Benchmark for Rb2AgTaS4 (Fddd)

Volume. Calculations give 31.46 Å³/atom with PBE, 30.25 Å³/atom with r2SCAN, 29.26 Å³/atom with HSEsol, 30.27 Å³/atom with r2SCANh, 31.19 Å³/atom with HSE06, 30.09 Å³/atom with PET-MAD-S 1.6 (machine-learned potential), 28.76 Å³/atom with PBEsol, 28.94 Å³/atom with PET-OMAD-S (machine-learned potential) and 28.99 Å³/atom with r2SCAN+rVV10. Measurements give 29.64 Å³/atom (diffraction).